Calculated properties

Experiment gives ZnGd (Pm-3m) a volume of 23.68 Å³/atom (diffraction).
Task: estimate the r2SCAN result for B2 ZnGd.
Answer: mean atomic volume 23.0 Å^3/atom